First-principles data

When ZnCd$_2$MgO$_4$ (Amm2) is calculated with SG4, the harmonic mean of the directional hole effective masses is 0.270 mₑ.
When In5AlN4As2 (P3m1) is calculated with PET-OMat-S (machine-learned potential), the G$_H$ is 24.60 GPa, the VRH-averaged elastic modulus E is 67.19 GPa, the elastic tensor component C$_{11}$ is 105.9 GPa, the elastic tensor component C$_{12}$ is 65.91 GPa, the elastic tensor component C$_{13}$ is 64.97 GPa and the elastic tensor component C$_{33}$ is 157.8 GPa.
When ZnRh$_2$Hf (Fm-3m) is calculated with HSE, the atomic volume is 15.1 Å³/atom.
When Hf$_3$ScN$_2$S$_2$ (P3m1) is calculated with optB86b-vdW, the density of states within about 0.2 eV of the Fermi energy is 0.369 states/eV per atom.
When Cu$_4$NiCo (P4/mmm) is calculated with EAM (force field) (remark: without LO-TO splitting), the ω$_{max}$(Γ) is 293 cm⁻¹.
We ran LDA on fluorite-type PtAl2 (Fm-3m) (-1.2% uniaxial strain along [001]) (remark: without LO-TO splitting) and found that its ω$_{max}$(Γ) is 314 cm⁻¹.
When cubic CdCsCl$_3$ (Pm-3m) is calculated with r²SCAN, the lowest optical-branch frequency at the BZ center (negative for an imaginary mode) is 53.36 cm⁻¹.
We ran GGA-PBEsol on ZnMg$_5$Te$_6$ (P-31m) (uniaxial strain ∥ [0001]: -2%) and found that its E$_{strain}$ is 2.601 meV per atom and its applied uniaxial stress (σ > 0 for tension) is -1.638 GPa.
When In$_4$Cu$_2$Fe (I4/mmm) is calculated with PBEsol+SOC (remark: not the ground state), the calculated E$_g$ is 0.00 eV.
When SnRbP (R3m) is calculated with GGA-PBEsol, the elastic Debye temperature θ$_D$ is 220.8 K.
We ran GGA-PBEsol on ZrZnCu$_2$Se$_4$ (I-42m) and found that its lowest optical-branch frequency at the BZ center (negative for an imaginary mode) is 44.55 cm⁻¹.
When WMo2S5Te (P3m1) (+1% biaxial strain in the (0001) plane, other dimensions held) is calculated with r2SCAN+D3(BJ), the mean NN distance is 2.448 Å, the minimum first-shell distance around Mo is 2.401 Å and the longest Mo–neighbour distance in the first coordination sphere is 2.696 Å.
When Pb2CdS2Se (Cm) (+3% biaxial strain in the (001) plane, other dimensions held) is calculated with HSE, the calculated E$_g$ is 1.69 eV.
When Rb$_4$Fr$_2$I$_5$Br (C2/m) is calculated with GGA-PBEsol, the atomic volume is 50.2 Å³/atom.
We ran GGA-PBEsol on CaS2 (Immm) and found that its E$_{form}$ is -1.34 eV atom⁻¹.
When AlGa$_4$As$_5$ (I-4) is calculated with mBJ, the conduction-band effective mass is 0.10 mₑ.
When CuIn2 (Fm-3m) is calculated with r²SCAN, the λ$_e$-ph is 0.327 and the mean free path of electrons at room temperature is 19.39 nm.
When CaBeSi (F-43m) is calculated with PBEsol+D3(BJ)+SOC, the conduction-band effective mass is 0.37 mₑ.
We ran PET-MAD-S 1.6 (machine-learned potential) on GaAl2As3 (P3m1) (+1% biaxial strain in the (10-10) plane) and found that its directionally averaged lattice thermal conductivity κ$_L$ at room temperature is 41.35 W m⁻¹ K⁻¹, its lattice thermal conductivity perpendicular to the c axis at room temperature is 45.46 W m⁻¹ K⁻¹, its lattice thermal conductivity parallel to c (300 K) is 33.13 W m⁻¹ K⁻¹ and its direction-averaged lattice contribution to the thermal conductivity at room temperature with every element isotopically pure is 41.92 W m⁻¹ K⁻¹.
When AuCuBa$_2$O$_4$ (C2/m) is calculated with GGA-PBEsol, the harmonic mean of the directional hole effective masses is 1.365 mₑ, the G$_H$ is 25.48 GPa, the VRH-averaged elastic modulus E is 69.17 GPa, the ν$_{VRH}$ is 0.357 and the polycrystalline longitudinal elastic wave velocity v$_l$ is 3.941 km s⁻¹.
We ran r²SCAN on Cd3Zn2SeSTe3 (Cm) and found that its calculated direct band gap is 1.043 eV.
We ran GGA-PBEsol on Ga$_2$InB$_2$As$_5$ (R3m) and found that its atomic volume is 19.9 Å³/atom.
We ran PET-OMAD-S (machine-learned potential) on Pd$_2$Au (Immm) and found that its compression modulus is 179 GPa.
When VPd7 (Fm-3m) is calculated with PET-OMat-S (machine-learned potential), the G$_H$ is 67.55 GPa, the VRH-averaged elastic modulus E is 181.2 GPa, the elastic tensor component C$_{11}$ is 241.3 GPa, the elastic tensor component C$_{12}$ is 165.3 GPa, the elastic tensor component C$_{44}$ is 99.23 GPa and the ν$_{VRH}$ is 0.342.
We ran LDA on SnGa$_4$Sb$_2$Se (I-42m) and found that its atomic volume is 26.8 Å³/atom.
We ran OFR2 on Ti3ZnAl2 (P4/mmm) and found that its atomic volume is 15.5 Å³/atom.
We ran LDA on IrPdCuAl (F-43m) and found that its lowest optical-branch frequency at the BZ center (negative for an imaginary mode) is 160.0 cm⁻¹.
We ran SCAN on GeSi$_4$ (I-4m2) (at 0.5 GPa) and found that its calculated E$_g$ is 0.72 eV. As measured, Si0.8Ge0.2 (alloy, amorphous) has an optical gap of 1.62 eV (film, hydrogenated (a-Si1-xGex:H), glow discharge).
We ran r²SCAN on AgCo$_2$Ru (P3m1) (at 6 GPa) and found that its atomic volume is 12.8 Å³/atom.
When AlTa$_3$C$_2$ MAX phase is calculated with r²SCAN (remark: without LO-TO splitting), the ω$_{max}$(Γ) is 699 cm⁻¹.
We ran TASK on Al$_3$InAs$_4$ (Amm2) (in the InAl$_3$P$_4$ lattice) and found that its calculated direct band gap is 2.071 eV.
We ran MACE-MPA-0 (machine-learned potential) on osbornite (TiN) ((111) in-plane biaxial strain of +2.4%) and found that its atomic volume is 9.8 Å³/atom. Experimentally, unstrained TiN (Fm-3m) has a volume of 9.49 Å³/atom (diffraction).